Calculated properties

Formula, Space group, System, Method, Remark, Average volume per atom [Å³/atom], expt.
Hf4Se3S, C2, -, r²SCAN, -, 19, -
chalcopyrite AlAgSe2, -, +0.5% uniaxial strain along [001], r²SCAN, -, 25, unstrained AlAgSe2 (I-42d): volume 23.83 Å³/atom (diffraction)
NiAuS2, C2/c, -, MACE-MPA-0 (machine-learned potential), -, 18, -
Hf3SSe3Te2, Cm, -1.5% uniaxial strain along [010], rev-vdW-DF2, -, 26, -
Sn6AgAu2, C2/m, -, GGA-PBEsol, -, 23, -
AgNi2S4, Fd-3m, -, r²SCAN, -, 17, -
Cd2Be2SeTe3, P3m1, -, GGA-PBEsol, -, 26, -
LaZnGa3, I-4m2, -, r²SCAN, -, 20, -
Al2ScLaO6, P-3m1, +1% uniaxial strain along [11-20], PET-OMat-S (machine-learned potential), -, 12, -
Ag4NiSc5, P4/mmm, -, PET-OMat-S (machine-learned potential), -, 19, -
Li3N, P6/mmm, -2% biaxial strain in the (0001) plane, AM05, -, 11, unstrained Li3N (P6/mmm): volume 11.36 Å³/atom (diffraction)
Te2SeSO8, Cm, -2.4% uniaxial strain along [100], r²SCAN, -, 15, -
BiPO4, I41/a, -, HSE, -, 12, BiPO4 (P21/m): volume 13.44 Å³/atom (diffraction)
CrBaS2, P4/nmm, +1.5% biaxial strain in the (001) plane, GGA-PBEsol, -, 24, -
hexagonal perovskite NiBaO3, -, -, vdW-DF3-opt2, -, 13, volume 13.20 Å³/atom (diffraction)
GaInAsSb, P3m1, -, LDA, -, 28, -
Pt2MnSc, P4/mmm, -2.4% biaxial strain in the (001) plane, GGA-PBEsol, -, 15, -
InAl6P7, R3m, -, SevenNet-l3i5 (machine-learned potential), -, 21, -
Bi2PbS4, R-3m, -3% biaxial strain in the (0001) plane, rev-vdW-DF2, -, 25, unstrained Bi2PbS4 (Pnma): volume 24.86 Å³/atom (diffraction)
C14H14N4O6, P-1, -, HSE06+D3(BJ), doubtful: the cell isn't fully relaxed, 9, "volume 9.09 Å³/atom (100 K, diffraction)"
C13H6F3I2N, P212121, at 6 GPa, HSE06+D3, -, 11, "C13H6F3I2N (P212121) at ambient pressure: volume 13.91 Å³/atom (120 K, diffraction)"
Cd12MgGd3, P-6m2, -, PET-OMat-S (machine-learned potential), -, 24, -
AlV2TiC2, P63/mmc, -, LDA, -, 11, -
VCu2NaS4, P-42m, -1.2% uniaxial strain along [110], HSE, -, 25, -
Na3Sr3Sb2Bi, P-62m, -, GGA-PBEsol, -, 32, -
zircon-type LuPO4, I41/amd, -, MACE-MPA-0+D3(BJ) (machine-learned potential), -, 11, volume 11.40 Å³/atom (diffraction)
C2F6Hg2O6S2, P-1, at 1.5 GPa, SevenNet-l3i5+D3(BJ) (machine-learned potential), -, 14, C2F6Hg2O6S2 (P-1) at ambient pressure: volume 15.53 Å³/atom (diffraction)
ScAuTe2, I-42d, -, vdW-DF3-opt1, -, 33, -
Li2O, Pnma, +1.5% uniaxial strain along [001], PET-MAD-S 1.6+D3(BJ) (machine-learned potential), -, 7, unstrained Li2O (Fm-3m): volume 8.26 Å³/atom (diffraction)
SnAgRhTi, F-43m, -, LDA, -, 16, -
Al2AgCuTe4, Ama2, -, LDA, -, 28, -
Zn2GeSiN4, I-4, -, GGA-PBEsol, -, 11, -